Simulation summary

BiBr (bismuth monobromide) (space group C2/m, monoclinic); QSGW with the vertex; bandgap Eg (QSGW + vertex): 1.46 eV; smallest direct gap in vertex-corrected quasiparticle self-consistent GW: 1.58 eV
LiBO2 (space group I-42d); QSGW with the vertex; bandgap Eg (QSGW + vertex): 11.65 eV; smallest direct gap in vertex-corrected quasiparticle self-consistent GW: 11.72 eV [measured: LiBO2 (P21/c): optical gap 7.56 eV (vacuum-UV transmission cutoff)]
strontium iridium hydride Sr2IrH5 (space group I4mm, tetragonal); QSGW with the vertex; bandgap Eg (QSGW + vertex): 1.87 eV; smallest direct gap in vertex-corrected quasiparticle self-consistent GW: 1.87 eV
Li5PO (space group C2/m); QSGW with the vertex; bandgap Eg (QSGW + vertex): 3.16 eV; smallest direct gap in vertex-corrected quasiparticle self-consistent GW: 3.47 eV
RbBe2PS (space group I4mm, tetragonal); QSGW with the vertex; bandgap Eg (QSGW + vertex): 3.46 eV; smallest direct gap in vertex-corrected quasiparticle self-consistent GW: 3.53 eV
Rb2SnO2F2 (space group I4/mmm); QSGW with the vertex; bandgap Eg (QSGW + vertex): 4.56 eV; smallest direct gap in vertex-corrected quasiparticle self-consistent GW: 5.66 eV
LaBiO2Te (space group I4mm, tetragonal); QSGW with the vertex; bandgap Eg (QSGW + vertex): 1.57 eV; smallest direct gap in vertex-corrected quasiparticle self-consistent GW: 1.97 eV
InBr (indium(I) bromide) (space group Cmcm, orthorhombic); QSGW with the vertex; bandgap Eg (QSGW + vertex): 1.99 eV; smallest direct gap in vertex-corrected quasiparticle self-consistent GW: 2.42 eV [measured: band gap 2.13 eV (single crystal, 2 K, wavelength-modulated absorption), smallest direct gap 2.33 eV (2 K, polarised reflection)]